Within a hybrid's calculation of manganese's light (HSE06 ΔSCF on r2SCAN+U's structure, scaled to measurement), CdBe2Se3 (space group Cmc21) is found to have an energy of Mn²⁺'s emission of 2.172 eV.

ZnBe₂S₃ (space group Fdd2) was studied in a hybrid's calculation of manganese's light (HSE06 ΔSCF on r2SCAN+U's structure, scaled to measurement), where its energy of Mn²⁺'s emission equals 2.015 eV.